{"formula": "Cl1 Co1 Cu1 Se1", "sg": "No. 24", "xc": "r2SCAN", "average volume per atom [Å³ per atom]": 20.7}
{"formula": "SrNi2F6", "sg": "I-42m", "xc": "r2SCAN", "average volume per atom [Å³ per atom]": 13.3}
{"formula": "CsBiHf2O6", "sg": "Pmc21", "xc": "PBEsol", "average volume per atom [Å³ per atom]": 14.6}
{"formula": "Ag1 Al5 S8", "sg": "No. 216", "xc": "r2SCAN", "average volume per atom [Å³ per atom]": 18.5}
{"formula": "Cs1 O6 Os1 Te1", "sg": "No. 91", "xc": "r2SCAN+rVV10", "average volume per atom [Å³ per atom]": 14.6}
{"formula": "Hf1 Sb4 Zr4", "sg": "No. 162", "xc": "r2SCAN", "average volume per atom [Å³ per atom]": 22.1}
{"formula": "Cu4 In1 Ti1", "sg": "No. 216", "xc": "r2SCAN", "average volume per atom [Å³ per atom]": 13.8}
{"formula": "V2O5", "sg": "Pmmn", "xc": "PBE", "average volume per atom [Å³ per atom]": 14.4, "expt.": "volume = 12.80 Å³/atom (292 K, diffraction)"}
{"formula": "PdIF", "sg": "Pca21", "xc": "rev-vdW-DF2", "average volume per atom [Å³ per atom]": 21.1}
{"formula": "La7B2N9", "sg": "P3", "xc": "r2SCANh", "average volume per atom [Å³ per atom]": 16.1}
{"formula": "KCo4O8", "sg": "P-1", "xc": "r2SCAN", "average volume per atom [Å³ per atom]": 10.9}
{"formula": "Bi1 Br2 Sn1", "sg": "No. 164", "xc": "vdW-DF-cx", "average volume per atom [Å³ per atom]": 34.5}
{"formula": "Cu2 Mg3 Sc4", "sg": "No. 139", "case": "no spin", "xc": "r2SCAN", "average volume per atom [Å³ per atom]": 20.5}
{"formula": "Fe2 Li5 O7", "sg": "No. 9", "xc": "r2SCAN+U", "average volume per atom [Å³ per atom]": 10.6}
{"formula": "F4 Mn1 Sn1", "sg": "No. 109", "xc": "PBE+U", "average volume per atom [Å³ per atom]": 16.6}
{"formula": "Ag1 Na1 O1", "sg": "No. 139", "xc": "r2SCAN+rVV10", "average volume per atom [Å³ per atom]": 16.7, "expt.": "volume = 17.43 Å³/atom (diffraction)"}